Calculated properties

DFT-PBEsol gives a sheet of MoSeTe (+4.8% biaxial strain in its plane) (remark: without LO-TO splitting) a highest zone-center phonon of 311 cm-1.

PET-OMat-S (machine-learned potential) predicts that Ge3Hf3N8 (#6) has a lowest optical phonon at the zone centre (negative if imaginary) of -98.11 cm⁻¹.

As measured, Bi (R-3m) has a volume of 35.39 Å³/atom (diffraction). MACE-MPA-0 (machine-learned potential) gives Bi (#12) (remark: doubtful) a volume of 33.8 Å³/atom.

DFT-PBEsol gives HfSiO4 (#164) (at 0.5 GPa) an electron effective mass of 0.94 m_e.

PBE+U predicts that Co3Nb4O13 (R3m) has a volume of 15.3 Å³/atom.

SevenNet-0 (machine-learned potential) predicts that Ru2RhPt (#156) (uniaxial strain ∥ [1-100]: -2.4%) has a volume of 14.5 Å³/atom.

DFT (r2SCAN) predicts that Y2Sc2InGa2N7 (#44) (+2% isotropic strain within the (010) plane) has a lattice constant a of 3.272 Å, a lattice constant b of 4.622 Å, a lattice constant c of 22.77 Å, a density of 5.979 g/cm³, a mean distance to the nearest neighbour of 2.236 Å and a shortest distance from In to its first shell of neighbours of 2.288 Å.

GW (G₀W₀@PBE) gives LaYO3 (P3m1) a calculated band gap of 5.66 eV.

DFT-PBE gives Pb4Sn2S4TeSe (Amm2) (-0.5% biaxial strain in the (001) plane) a lattice constant a of 6.008 Å, a lattice constant b of 6.013 Å, a lattice constant c of 19.60 Å, a density of 6.571 g/cm³, a mean distance to the nearest neighbour of 2.835 Å and a shortest distance from Se to its first shell of neighbours of 3.037 Å.

DFT (r2SCAN) gives Cu2InAl3 (#42) (shear strain of +2.25% between the [001] and [010] directions) a density of states within about 0.2 eV of the Fermi level of 0.324 states/eV per atom.

PBE+D3(BJ) gives Cd7S3Se2Te2 (Imm2) (-1% biaxial strain in the (010) plane) a calculated band gap of 0.42 eV.

revPBE predicts that a 2D sheet of Ti2S3Se (uniaxial Δa/a_0 = +1%, with a the shortest lattice vector) has an electron affinity of 5.71 eV.

PBEsol+D3(BJ) predicts that antifluorite Li2Te (#225) (uniaxial strain ∥ [001]: +2.25%) has an energy relative to the unstrained cell of 1.307 meV/atom and a uniaxial stress, positive in tension of 0.878 GPa.

LDA+U gives MgCoTi2O6 (R3) (+3.6% uniaxial strain along [1-100], other dimensions held) a calculated band gap of 2.62 eV.

PBE+D3(BJ) gives NbWS3Te (#156) (-2% isotropic strain within the (0001) plane) a calculated band gap of 0.00 eV.

In experiments on unstrained TiO2 (anatase, I41/amd), the highest zone-centre phonon is 639 cm⁻¹ (powder, Raman). DFT-PBE gives anatase TiO2 (I41/amd) (+2% uniaxial strain along [110]) (remark: without LO-TO splitting) a highest zone-center phonon of 593 cm-1.

PBE+U predicts that BaMn3V4O12 (#1) has a magnetic moment of 0.95 μB/atom.

SevenNet-l3i5 (machine-learned potential) predicts that PdPt2Si3 (#99) has an elastic constant C44 of 40.04 GPa.

SevenNet-0 (machine-learned potential) predicts that Sr3ZrTi2O9 (#164) has a shear modulus (Hill average) of 87.90 GPa, a Young's modulus (Hill average) of 222.5 GPa, an elastic constant C11 of 274.7 GPa, an elastic constant C12 of 104.2 GPa, an elastic constant C13 of 102.5 GPa and an elastic constant C33 of 256.1 GPa.

DFT-PBE gives Ti4S7Se (#160) a bulk modulus of 43 GPa.

PET-OMat-S (machine-learned potential) gives HgMgSe2 (#156) a volume of 28.8 Å³/atom.

DFT-PBE gives CuGaC2O6 (R-3) a formation energy of -1.26 eV/atom.

DFT (LDA) gives TaWS4 (#187) a density of states within about 0.2 eV of the Fermi level of 0.406 states/eV per atom.

DFT-PBE gives HfTi2Si2 (#139) a lattice constant a of 3.793 Å, a lattice constant c of 11.51 Å, a density of 6.630 g/cm³, a mean distance to the nearest neighbour of 2.527 Å, a shortest distance from Ti to its first shell of neighbours of 2.567 Å and a longest distance from Ti to its first shell of neighbours of 2.682 Å.

DFT-PBE gives YVO3 (Imma) (remark: doubtful: it includes the strain energy of another functional's geometry) a formation energy of -2.89 eV/atom.

DFT-PBE predicts that a 2D sheet of TiMo3S6Se2 (ε_biax = +3% in plane) has an energy relative to the unstrained cell of 20.42 meV/atom and a mean in-plane stress, positive in tension of 3.502 N/m.

DFT-PBE predicts that WRuS4 (#14) (at 5 GPa) has a volume of 15.7 Å³/atom.

DFT-PBEsol gives CrFePt3Ni3 (P-4m2) (remark: doubtful: it includes the strain energy of another functional's geometry) a formation energy of -0.13 eV/atom.

DFT (LDA) gives CrPbO4 (Cmmm) (+1% biaxial strain in the (001) plane) a density of states within about 0.2 eV of the Fermi level of 0.394 states/eV per atom, a spin polarisation near the Fermi level of 91.51 % and a largest spin moment on one atom of 1.854 μB.

DFT-PBE gives Fe5Pt3 (#229) a density of 13.01 g/cm³, a mean distance to the nearest neighbour of 2.617 Å, a lattice constant a of 6.043 Å and a mean distance from the Pt site to its 8 nearest neighbours of 2.617 Å.

HSE06+D3(BJ)-ATM gives LaAsO4 (#141) (at 12 GPa) a calculated smallest direct gap of 6.495 eV.

DFT-PBEsol predicts that CdZnSi2O6 (R3) has an electron effective mass of 0.31 m_e.